Simulation summary

We ran PET-OMat-S (machine-learned potential) on CaSc2In4 (I4/mmm, No. 139) and found that its shear modulus (Hill average) is 29.90 GPa, its Young's modulus (Hill average) is 75.18 GPa, its elastic constant C11 is 86.65 GPa, its elastic constant C12 is 42.00 GPa, its elastic constant C13 is 32.23 GPa and its elastic constant C33 is 80.29 GPa.
When SmSF (P4/nmm) at ambient pressure is measured, the volume is 17.18 Å³/atom (diffraction). When SmSF (P4/nmm, No. 129) (P = 16 GPa) is calculated with r2SCAN, the volume is 15.4 Å³ per atom.
We ran HISS on HfIr3 (Pm-3m) and found that its density of states within about 0.2 eV of the Fermi level is 0.411 states/eV per atom and its mean Fermi velocity is 6.656 10⁵ m/s.
We ran HSE06 on cubic Laves phase TaCr2 and found that its density of states within about 0.2 eV of the Fermi level is 0.527 states/eV per atom, its shear modulus (Hill average) is 57.98 GPa, its Young's modulus (Hill average) is 162.5 GPa, its elastic constant C11 is 311.8 GPa, its elastic constant C12 is 257.4 GPa and its elastic constant C44 is 95.64 GPa.
When Y2Mn2Ga2Ge (C2/m, No. 12) is calculated with PBEsol, the formation energy is -0.38 eV per atom.
When Ti2CoCu (I4/mmm, No. 139) is calculated with PBEsol, the volume is 13.3 Å³ per atom.
We ran PBEsol on SrZrSe3 (Pnma) (+0.5% uniaxial strain along [001]) (remark: doubtful: the gap is so narrow that the bands may be inverted) and found that its mean electron effective mass is 0.43 electron masses.
When Ga2Al4P3As3 (Pm, No. 6) (-1.5% (001) biaxial strain) is calculated with MACE-MPA-0+D3(BJ) (machine-learned potential), the energy relative to the unstrained cell is 5.486 meV/atom and the mean in-plane stress, positive in tension is -2.773 GPa.
When CdHgZn2S4 (I-42m) (-2% uniaxial strain along [001]) is calculated with r2SCAN, the energy relative to the unstrained cell is 1.281 meV/atom and the uniaxial stress, positive in tension is -0.828 GPa.
When SrBr2 (R-3m, No. 166) is calculated with MS1, the calculated smallest direct gap is 5.251 eV.
When TaFeGa5 (P4/mmm) (-1.5% biaxial strain in the (001) plane) is calculated with r2SCAN, the volume is 14.9 Å³ per atom.
When Ag2AlGaO4 (P2/m, No. 10) is calculated with SevenNet-0 (machine-learned potential), the formation energy is -1.62 eV per atom.
When In2PdHg2Cl8 (C2/m, No. 12) is calculated with DD-r2SCANH, the calculated smallest direct gap is 3.061 eV.
We ran PBEsol+DMFT on TaNbV2O6 (R3) and found that its largest lasting moment of a d shell in the paramagnet is 2.133 μB and its largest instantaneous moment of a d shell is 2.455 μB.
When HgSnBi2 (P4/mmm, No. 123) is calculated with RPA@r2SCAN, the energy relative to the Fm-3m order is 4.805 meV/atom.
We ran CHGNet 0.3.0 (machine-learned potential) on wurtz-stannite MgCu2SiSe4 (+1% strain along [010], no Poisson relaxation) and found that its energy relative to the unstrained cell is 0.419 meV/atom and its uniaxial stress, positive in tension is 0.610 GPa.
When YCuO3 (R-3c, No. 167) (-0.8% (0001) biaxial strain) is calculated with PBEsol, the volume is 10.4 Å³ per atom.
We ran SevenNet-l3i5 (machine-learned potential) on Au2Al2GeO6 (C2/m, No. 12) and found that its shear modulus (Hill average) is 53.40 GPa, its Young's modulus (Hill average) is 141.6 GPa, its Poisson's ratio (Hill average) is 0.326, its longitudinal speed of sound in a polycrystal is 5.261 km/s, its transverse speed of sound in a polycrystal is 2.673 km/s and its elastic Debye temperature is 384.8 K.
When Ca2HfZr3Ir4 (C222) is calculated with vdW-DF-cx (remark: doubtful: it includes the strain energy of another functional's geometry), the formation energy is -0.64 eV per atom.
We ran PBEsol on InAsO4 (P21/c, No. 14) and found that its shear modulus (Hill average) is 95.12 GPa, its Young's modulus (Hill average) is 243.3 GPa, its Poisson's ratio (Hill average) is 0.279, its longitudinal speed of sound in a polycrystal is 6.940 km/s and its transverse speed of sound in a polycrystal is 3.843 km/s.
We ran HSE06 on HgSnGePAs (Pm) (remark: without LO-TO splitting) and found that its highest zone-center phonon frequency is 345 cm⁻¹.
We ran MACE-MPA-0 (machine-learned potential) on Ba2UCrO6 (Fm-3m, No. 225) and found that its shear modulus (Hill average) is 69.70 GPa, its Young's modulus (Hill average) is 178.8 GPa, its Poisson's ratio (Hill average) is 0.283, its longitudinal speed of sound in a polycrystal is 5.570 km/s, its transverse speed of sound in a polycrystal is 3.066 km/s and its elastic Debye temperature is 414.4 K.
When In6GaN7 (R3, No. 146) is calculated with HSE06, the calculated band gap is 0.74 eV.
When VTaGe (I4/mmm) is calculated with HSE12s, the volume is 15.9 Å³ per atom.